Calculated properties

crystal  symmetry  system  lab value  functional  remark  result
monoclinic CaMg7SSeTe6  No. 6  -  -  r2SCAN meta-GGA  -  density 3.495 g/cm³; mean distance to the nearest neighbour 2.643 Å; lattice constant a 7.237 Å; lattice constant b 9.039 Å; lattice constant c 7.892 Å; β of the conventional cell 90.54 °
rhombohedral ordered Cs0.5K0.5Br  No. 166  under 1 GPa  -  r2SCAN meta-GGA  without LO-TO splitting  highest zone-center phonon 132 cm-1
face-centered cubic elemental silver  -  under uniaxial strain of -1% in the [110] direction  unstrained Ag (Fm-3m): volume 17.06 Å³/atom (diffraction)  PET-MAD-S 1.6 (machine-learned potential)  -  volume 17.4 Å³/atom
rhombohedral Al3As5BGa  No. 160  -  -  HSE06 hybrid DFT  -  theoretical band gap 0.88 eV
tetragonal PtSrTi  No. 129  in the unit cell of SrHfPt  -  HSE06 hybrid DFT  -  density of states within about 0.2 eV of the Fermi level 0.804 states/eV per atom
Ca2CdTeO6  R3  -  -  HSE06 hybrid DFT  -  volume 13.2 Å³/atom
Pb2ZrTiO6  Cm  -  -  HISS  -  lowest optical phonon at the zone centre (negative if imaginary) 36.55 cm⁻¹
cubic LaZn  No. 221  -  volume 26.37 Å³/atom (diffraction)  rev-vdW-DF2  -  volume 26.6 Å³/atom
rhombohedral AlHNaSb  No. 160  -  -  AK13  -  theoretical band gap 2.73 eV
hexagonal close-packed aluminum  -  under uniaxial strain of +1.6% in the [0001] direction  -  r2SCAN meta-GGA  doubtful  energy relative to the unstrained cell 2.811 meV/atom
orthorhombic Cd2InKSe2Te2  No. 42  -  -  HSE06 hybrid DFT  doubtful: the cell and its end members may not have kept one structure  energy of mixing from KCd2InSe4 and KCd2InTe4 in the I-42m structure -1.374 meV/atom
orthorhombic CoCsS2  No. 71  under uniaxial strain of -2.4% in the [001] direction  -  DFT (PBEsol)  without LO-TO splitting  highest zone-center phonon 420 cm-1
tetragonal AuMgP  No. 129  -  -  DFT-LDA  -  density of states within about 0.2 eV of the Fermi level 0.118 states/eV per atom
rhombohedral AlAs2B  No. 160  -  -  DFT (PBEsol)  -  theoretical band gap 0.34 eV
RbHCl2  I4/mcm  -  -  r²SCAN-L  doubtful  hole mass (harmonic mean over directions) 1.607 m_e
monoclinic Br2Cl4Cs2Hf  No. 12  -  -  DFT-LDA  without LO-TO splitting  highest zone-center phonon 320 cm-1
tetragonal Ni2P2Zr  No. 139  -1% equibiaxial strain in (100)  -  CHGNet 0.3.0 (machine-learned potential)  -  energy relative to the unstrained cell 1.402 meV/atom; mean in-plane stress, positive in tension -1.819 GPa
ZrPtO4  I41md  -  -  SevenNet-l3i5+D3(BJ) (machine-learned potential)  -  volume 12.3 Å³/atom
rhombohedral CaMgO8S2  No. 148  -  -  PET-MAD-S 1.6+D3(BJ) (machine-learned potential)  -  lowest optical phonon at the zone centre (negative if imaginary) 80.15 cm⁻¹
hexagonal BiSeCl (bismuth selenochloride)  No. 186  -  -  vdW-DF-cx  -  volume 29.4 Å³/atom
monoclinic AsF6NS2  No. 12  under 0.5 GPa  -  r²SCAN+D3(BJ)  -  theoretical band gap 2.62 eV
tetragonal Ga2Ru  No. 123  -  Ga2Ru (Fddd): formation enthalpy -123 kJ/mol (powder, high-temperature direct synthesis calorimetry)  DFT (PBEsol)  -  formation energy -0.31 eV/atom
Pd3Al  P4/mbm  -  -  EAM (force field)  doubtful  shear modulus (Hill average) 43.23 GPa; Young's modulus (Hill average) 118.5 GPa; elastic constant C11 188.5 GPa; elastic constant C12 134.9 GPa; elastic constant C44 59.62 GPa; Poisson's ratio (Hill average) 0.371
rhombohedral Ag3CsK2Sb2  No. 166  -  -  r²SCAN-L  -  formation energy -0.43 eV/atom
ZrNi2As2  I4/mmm  -  -  DFT (PBEsol)  -  lowest optical phonon at the zone centre (negative if imaginary) 113.8 cm⁻¹
tetragonal La2Pt  No. 140  -  -  r2SCAN meta-GGA  -  resistivity from phonons at 300 K (in the basal plane) 105.5 μΩ cm; resistivity from phonons at 300 K (along c) 48.98 μΩ cm; electron-phonon coupling constant λ 0.947; electrons' mean free path at 300 K 2.389 nm
2H-tungsten disulphide  No. 194  under uniaxial strain of +2% in the [1-100] direction  unstrained WS2 (P63/mmc): volume 17.68 Å³/atom (diffraction)  r²SCAN+D3(BJ)  -  volume 18.2 Å³/atom
trigonal AsAuSn  No. 156  -  -  DFT (PBEsol)  doubtful  mean Fermi velocity 9.792 10⁵ m/s
Al4SnSb2Te  I-42m  -  -  DFT (PBEsol)  -  hole mass (harmonic mean over directions) 0.178 m_e; highest zone-centre vibration of the computed cell 332.4 cm⁻¹
monoclinic ordered PtGeTe0.5S0.5  No. 4  -  -  DFT-LDA  -  volume 18.4 Å³/atom
trigonal Au2Ga2SrY  No. 164  -  -  PET-OMat-S (machine-learned potential)  -  volume 23.4 Å³/atom
tetragonal NbF4 (niobium tetrafluoride)  No. 139  -  -  rVV10  without LO-TO splitting  highest zone-center phonon 592 cm-1